{"formula": "Sr3Ru2O7", "sg": "I4/mmm", "xc": "DFT-r2SCAN", "atomic volume [Å³/atom]": 13.1, "experiment": "volume 12.96 Å³/atom (diffraction)"}
{"formula": "rhombohedral La3Pt2", "sg": "R-3, rhombohedral", "xc": "r2SCAN+rVV10", "atomic volume [Å³/atom]": 27.5}
{"formula": "rhombohedral La4N3", "sg": "R-3m, rhombohedral", "xc": "r2SCAN+rVV10", "atomic volume [Å³/atom]": 21.8}
{"formula": "monoclinic AgCdInS3", "sg": "Cm, monoclinic", "xc": "DFT-r2SCAN", "atomic volume [Å³/atom]": 24.9}
{"formula": "V8C7", "sg": "P4332", "xc": "DFT-PBEsol", "atomic volume [Å³/atom]": 9.3}
{"formula": "monoclinic CaSiO3", "sg": "C2/c, monoclinic", "xc": "DFT-r2SCAN", "atomic volume [Å³/atom]": 12.5, "experiment": "CaSiO3 (P-1): volume 13.26 Å³/atom (diffraction)"}
{"formula": "Pt6ZnSb", "sg": "Fm-3m", "xc": "DFT-r2SCAN", "atomic volume [Å³/atom]": 15.6}
{"formula": "tetragonal YMn2Ge2", "sg": "I4/mmm, tetragonal", "xc": "DFT-r2SCAN", "atomic volume [Å³/atom]": 18.1}
{"formula": "trigonal KNb6S8", "sg": "P-3, trigonal", "xc": "DFT-r2SCAN", "atomic volume [Å³/atom]": 18.4}
{"formula": "orthorhombic ZrIrSi", "sg": "Pnma, orthorhombic", "xc": "DFT-r2SCAN", "atomic volume [Å³/atom]": 16.0}
{"formula": "tetragonal MnZn8", "sg": "I4/mmm, tetragonal", "xc": "DFT-r2SCAN", "atomic volume [Å³/atom]": 14.1}
{"formula": "trigonal Ti6ON2", "sg": "P-31m, trigonal", "xc": "r2SCAN+rVV10", "atomic volume [Å³/atom]": 12.2}
{"formula": "orthorhombic ZrNb2N4", "sg": "Cmcm, orthorhombic", "xc": "DFT-r2SCAN", "atomic volume [Å³/atom]": 11.2}
{"formula": "PbGe4O9", "sg": "P321", "xc": "DFT-r2SCAN", "atomic volume [Å³/atom]": 12.8, "experiment": "volume 12.78 Å³/atom (diffraction)"}
{"formula": "NiAs-type PdSb", "xc": "DFT-r2SCAN", "atomic volume [Å³/atom]": 20.6, "experiment": "volume 20.10 Å³/atom (diffraction)"}
{"formula": "tetragonal HoNi2Si3", "sg": "I4/mmm, tetragonal", "xc": "DFT-r2SCAN", "atomic volume [Å³/atom]": 14.8}
{"formula": "tetragonal ordered Cd0.25Zn0.75Te", "sg": "I-42m, tetragonal", "xc": "r2SCAN+rVV10", "atomic volume [Å³/atom]": 29.6}
{"formula": "triclinic Cu8TiSi3S12", "sg": "P1, triclinic", "xc": "B3LYP", "atomic volume [Å³/atom]": 19.1}
{"formula": "antiperovskite Ca3PbO", "sg": "Pm-3m, cubic", "xc": "DFT-r2SCAN", "atomic volume [Å³/atom]": 22.6, "experiment": "volume 22.77 Å³/atom (diffraction)"}
{"formula": "triclinic Ag4SnSe5", "sg": "P1, triclinic", "xc": "DFT-r2SCAN", "atomic volume [Å³/atom]": 27.1}
{"formula": "CrGe", "sg": "P213", "xc": "DFT-r2SCAN", "atomic volume [Å³/atom]": 14.7}
{"formula": "hexagonal Nd3TiSb5", "sg": "P6_3/mcm, hexagonal", "xc": "DFT-r2SCAN", "atomic volume [Å³/atom]": 26.9, "experiment": "volume 26.08 Å³/atom (295 K, diffraction)"}
{"formula": "hexagonal HfMoN2", "sg": "P6_3/mmc, hexagonal", "xc": "DFT-r2SCAN", "atomic volume [Å³/atom]": 10.8}
{"formula": "FeGaSn", "sg": "I4mm", "xc": "DFT-r2SCAN", "atomic volume [Å³/atom]": 16.5}